First-principles data

With LDA, we obtain for orthorhombic W2Al3Ge (Amm2, No. 38) (remark: doubtful: it includes the strain energy of another functional's geometry) an E_f of 0.00 eV/atom.

Calculations on La4PdPt7Ag2Ga6 (I-42m) with PBEsol yield an E_f of -0.84 eV/atom.

Calculations on orthorhombic TaTi3Si4 (Cmc21, No. 36) with PET-OMAD-S (machine-learned potential) yield an E_f of -0.79 eV/atom.

Calculations on rhombohedral ordered Mg0.25Hg0.75S0.75Se0.25 (R3m, No. 160) with PBEsol yield an E_f of -0.49 eV/atom.

With r²SCAN, we obtain for orthorhombic MgYZn2In (F222, No. 22) an E_f of -0.35 eV/atom.

With rev-vdW-DF2, we obtain for tetragonal Zr4VN4 (I4/m, No. 87) (remark: doubtful: it includes the strain energy of another functional's geometry) an E_f of -1.65 eV/atom.

Calculations on orthorhombic TiCu2 (Cmcm, No. 63) with MS-PBEl (remark: doubtful: it includes the strain energy of another functional's geometry) yield an E_f of -0.14 eV/atom.

With PET-OMAD-S (machine-learned potential), we obtain for monoclinic Sr2GeAs2 (P21/c, No. 14) an E_f of -0.87 eV/atom.

With PBEsol, we obtain for orthorhombic ordered Zn0.25Cd0.75Se (Amm2, No. 38) an E_f of -0.54 eV/atom.

With revTPSS, we obtain for Ba2HfZrF12 (C222) (remark: doubtful: it includes the strain energy of another functional's geometry) an E_f of -3.85 eV/atom.

Calculations on monoclinic In2GaTe3 (C2/m, No. 12) with LDA yield an E_f of -0.29 eV/atom.

Calculations on Ti3TaIn2 (P-3m1) with OFR2 (remark: doubtful: it includes the strain energy of another functional's geometry) yield an E_f of -0.17 eV/atom.

Calculations on Heusler TiPd2Al with r2SCAN+SOC (remark: doubtful: it includes the strain energy of another functional's geometry) yield an E_f of -0.78 eV/atom.

With MACE-MPA-0 (machine-learned potential), we obtain for tetragonal Ir3RhCo4Al8 (P4/mmm, No. 123) an E_f of -0.79 eV/atom.

Calculations on tetragonal YOCl (P4/nmm, No. 129) with LAK (remark: doubtful: it includes the strain energy of another functional's geometry) yield an E_f of -3.48 eV/atom. In experiments on it, the formation enthalpy is -1005 kJ/mol (powder, 298 K, solution calorimetry in 4 N HCl).

Calculations on tetragonal Y2VAsO8 (I-4m2, No. 119) with WC yield an E_f of -2.74 eV/atom.